First-principles data

* monoclinic Cu<sub>2</sub>HgGeS<sub>3</sub>Te [Cm]: HSE12s mean atomic volume 22.3 A^3/atom
* cubic RbNa<sub>2</sub>P (rubidium sodium phosphide) [Fm-3m]: DFT (PBEsol) (remark: doubtful: two programs disagree under PBEsol) Poisson's ratio (Hill) 0.304, longitudinal sound velocity v<sub>l</sub> (polycrystalline) 3.731 km/s, isotropic aggregate V<sub>S</sub> 1.980 km/s, Debye temperature from elastic wave velocities 226.9 K
* tetragonal PbSiGe<sub>6</sub> [I-4]: DFT (PBEsol) mean atomic volume 24.3 A^3/atom
* orthorhombic barium orthoplumbate [Pbam]: DFT (PBEsol) calculated VBM–CBM gap 1.21 eV; vs measured: Ba2PbO4 (tetragonal, I4/mmm): band gap 1.7 eV (powder)
* triclinic Pd-Au-In-Sn compound Pd<sub>2</sub>Au<sub>8</sub>InSn [P-1]: SevenNet-l3i5 (machine-learned potential) mean atomic volume 18.3 A^3/atom
* Co2RuSn [Fm-3m]: r2SCAN meta-GGA net spin moment 1.27 μB/atom
* rhombohedral nickelous oxide [R-3m], uniaxial strain ∥ [11-20]: -2.25%, transverse dimensions constant: HSE06 hybrid DFT (remark: doubtful: the k-points may have missed a band edge, or a crossing of bands) calculated VBM–CBM gap 4.61 eV; vs measured: unstrained NiO (R-3m): band gap 4.0 eV (powder, O K-edge x-ray emission and absorption)
* trigonal Ca-Li compound Ca<sub>2</sub>Li<sub>3</sub> [P-3m1]: HSE06 hybrid DFT mean atomic volume 31.3 A^3/atom
* trigonal Ba<sub>3</sub>Sc<sub>2</sub>ZrO<sub>9</sub> (barium scandium zirconium oxide) [P-3m1], biaxial ε<sub>∥</sub> = +4.5%, (11-20) plane: HSE06 hybrid DFT mean density of states in a window of roughly ±0.4 eV centred on E<sub>F</sub> 0.594 states/eV per atom, energy difference ΔE with respect to the unstrained lattice 38.93 meV/atom, mean biaxial stress (tension positive) 8.587 GPa
* moganite (silicon(IV) oxide) [C2/c], under biaxial strain of +3% in the (100) plane, other dimensions fixed: PET-OMat-S (machine-learned potential) energy difference ΔE with respect to the unstrained lattice 4.105 meV/atom, mean biaxial stress (tension positive) 1.598 GPa
* monoclinic NaFeS<sub>2</sub> (sodium iron sulfide) [C2/m]: DFT-LDA (remark: not the ground state; doubtful) mean density of states in a window of roughly ±0.4 eV centred on E<sub>F</sub> 0.569 states/eV per atom
* ScAlN2 [R3m], +3% biaxial strain in the (0001) plane: PET-OMAD-S (machine-learned potential) mean atomic volume 12.8 A^3/atom
* scheelite-type BaMoO4 [I41/a], +0.75% biaxial strain in the (001) plane: DFT (PBEsol) (remark: without LO-TO splitting) top zone-centre optical mode 890 cm^-1; vs measured: unstrained BaMoO4 (I41/a): highest zone-centre phonon 892 cm⁻¹ (spontaneous Raman)
* FeCoS2 [P-4m2], on the lattice of MnCoS2: PBEsol+DMFT largest long-lived d-shell local moment in the paramagnetic state 0.389 μ_B, largest instantaneous d-electron local moment 1.966 μ_B, mass enhancement m*/m 1.411
* cubic Rh-Co compound Rh<sub>3</sub>Co [Pm-3m]: HSE06 hybrid DFT mean atomic volume 13.3 A^3/atom
* rutile tin(IV) oxide, [001], [110] shear strain component = +2.4%: DFT (PBEsol) calculated VBM–CBM gap 0.91 eV; vs measured: unstrained SnO2 (rutile, P42/mnm): band gap 3.62 eV (298 K)